Pb<sub>2</sub>ZrTiO<sub>6</sub> [Pmm2], (001) plane strained biaxially by +1.5% by HSE (remark: doubtful: the cells may differ in a second way, such as a distortion that only some of them made, so their differences needn't come from the stated change) -> calculated band gap 3.7 eV
InBNSb [Cm] by GGA-PBEsol (remark: doubtful: it relaxed to a cell whose proportions differ from the given one's by over 8%) -> N(E) within ~0.2 eV of E<sub>F</sub> 0.332 states/eV per atom, average band velocity magnitude at E<sub>F</sub> 6.872 10⁵ m/s
Tl<sub>3</sub>AsO<sub>3</sub> [R3m] by rSCAN -> ΔE<sub>f</sub> -1.0 eV per atom
SrSn<sub>6</sub>N<sub>8</sub> [Imm2] by MACE-MPA-0 (machine-learned potential) (remark: without LO-TO splitting) -> highest phonon wavenumber at q = 0 (without LO–TO splitting) 729 cm⁻¹
MnNiAg<sub>2</sub> [P4/mmm] by MACE-MPA-0 (machine-learned potential) -> c<sub>11</sub> 102.8 GPa, c<sub>12</sub> 121.0 GPa, c<sub>13</sub> 89.17 GPa, c<sub>33</sub> 168.2 GPa, c<sub>44</sub> 64.35 GPa
Sn2Sb2Te5 [P-1], P-1 order with 39% unlike pairs by PET-MAD-S 1.6 (machine-learned potential) -> ΔE<sub>f</sub> -0.2 eV per atom
Fe5Co4Pd [P4/mmm] by SevenNet-0 (machine-learned potential) (remark: doubtful: it relaxed to a cell whose proportions differ from the given one's by over 8%; without LO-TO splitting) -> highest phonon wavenumber at q = 0 (without LO–TO splitting) 253 cm⁻¹
Mo3Nb2VS12, sheet, +1.5% biaxial strain in its plane by GGA-PBE -> ⟨d<sub>NN</sub>⟩ 2.415 Å, vertical height h between the lowest and highest atoms 3.105 Å, shortest center-to-vertex distance in the V coordination polyhedron 2.372 Å, maximum first-shell bond length around vanadium 2.408 Å
ZrTiSi<sub>4</sub> [Amm2], -1% strain applied along the [010] axis by GGA-PBEsol -> atomic volume 15 Å³ per atom
orthorhombic RbK₂Ni₂O₄ [Cmcm, No. 63] by PBE+U -> ΔE<sub>f</sub> -1.3 eV per atom
Hf2ZrNbO8 [Pmm2], -1% uniaxial strain along [100] by PET-OMAD-S (machine-learned potential) -> atomic volume 11 Å³ per atom
CdZn3Te4 [Cm], at 12 GPa by GGA-PBE -> atomic volume 24 Å³ per atom
CdZnS<sub>2</sub> [P3m1] by PBE+D3 (remark: without LO-TO splitting) -> highest phonon wavenumber at q = 0 (without LO–TO splitting) 324 cm⁻¹
W<sub>4</sub>S<sub>5</sub>Se<sub>3</sub> [Pm] by DFT-LDA (remark: doubtful: it includes the strain energy of another functional's geometry) -> ΔE<sub>f</sub> -0.9 eV per atom
Ti2SSe3 [P3m1] by vdW-DF-C09 -> atomic volume 20 Å³ per atom
GaB<sub>5</sub>N<sub>4</sub>P<sub>2</sub> [Amm2] by rev-vdW-DF2 -> ΔE<sub>f</sub> 0.0 eV per atom
La<sub>3</sub>TlC [Pm-3m] by PET-MAD-S 1.6 (machine-learned potential) -> atomic volume 28 Å³ per atom
Cd<sub>2</sub>SSe [P3m1], with the lattice vectors of Hg<sub>2</sub>SSe by GGA-PBEsol -> c<sub>33</sub> 82.34 GPa, c<sub>44</sub> 14.33 GPa, Poisson's ratio (Hill) 0.347, longitudinal sound speed in the polycrystalline material 3.738 km/s, aggregate shear-wave velocity V<sub>S</sub> 1.809 km/s, Debye temperature Θ<sub>D</sub> from the average sound velocity 201.1 K
TiZrMo<sub>4</sub>N<sub>6</sub> [P3m1] by WC -> atomic volume 10 Å³ per atom
SnSiGeO<sub>6</sub> [P1], (001) plane strained biaxially by -1.5% by rigid-ion Morse (force field) -> atomic volume 16 Å³ per atom
GeSi<sub>2</sub>O<sub>6</sub> [C222], +1% strain applied along the [001] axis by rigid-ion Morse (force field) -> atomic volume 15 Å³ per atom
Cs3NbO8 [I-42m] by MACE-MPA-0 (machine-learned potential) -> K<sub>0</sub> 31 GPa
B27 TiSi, (001) plane strained biaxially by -2.25% by PET-OMat-S (machine-learned potential) -> atomic volume 14 Å³ per atom
BaGaGeH [P3m1], +4.5% biaxial strain in the (11-20) plane, other dimensions held by PBE+D3 (remark: without LO-TO splitting) -> highest phonon wavenumber at q = 0 (without LO–TO splitting) 985 cm⁻¹
Cd<sub>3</sub>Zn<sub>3</sub>Se<sub>2</sub>Te<sub>4</sub> [P3m1] by GGA-PBE -> calculated band gap 0.2 eV
L10 PdFe by r²SCAN+rVV10 -> total magnetic moment per atom 1.7 Bohr magnetons per atom; vs measured: PdFe (disordered fcc, Fm-3m): saturation moment per atom = 1.5 μB (298 K, atomically disordered)
fluorite-type PtSn<sub>2</sub> [Fm-3m] by GGA-PBE (remark: without LO-TO splitting) -> highest phonon wavenumber at q = 0 (without LO–TO splitting) 135 cm⁻¹
epsilon-TaN [P-62m] by r²SCAN+SOC -> ΔE<sub>f</sub> -1.3 eV per atom; vs measured: TaN (phase not stated): formation enthalpy = -252 kJ/mol (298 K)
MgZnO2 [P3m1], P3m1 order with 12% unlike pairs by HSE06@PBE -> calculated band gap 2.9 eV; vs measured: Mg0.5Zn0.5O (alloy): band gap = 4.5 eV (film)
rock-salt LaTe, (110) plane strained biaxially by +1.5% by GGA-PBEsol -> atomic volume 33 Å³ per atom; vs measured: unstrained LaTe (Fm-3m): volume = 33.22 Å³/atom (diffraction)
Zn4HfSiO8 [I-4] by GGA-PBEsol -> atomic volume 12 Å³ per atom
Ca<sub>3</sub>F<sub>2</sub>Br<sub>4</sub> [I4/mmm] by GGA-PBE -> ΔE<sub>f</sub> -2.6 eV per atom